Computed values

PBEsol predicts that GdYSi4 [I-4m2] has a net moment of 1.13 μB/atom.

PBEsol predicts that Fe₅B₂Si [I4/mcm, #140] has a net moment of 1.09 μB/atom. In the lab, it shows a net moment of 1.13 μB/atom (at 5 K, from the magnetisation in 5 T, on a polycrystal).

PBEsol predicts that zinc blende MnSe [F4̄3m, #216] (remark: not the ground state) has a net moment of 2.44 μB/atom.

rSCAN gives Sn₂Ni₅Pd [Pmm2, #25] (lattice parameters set to PdAg₅Sn₂ values) a net moment of 0.33 μB/atom.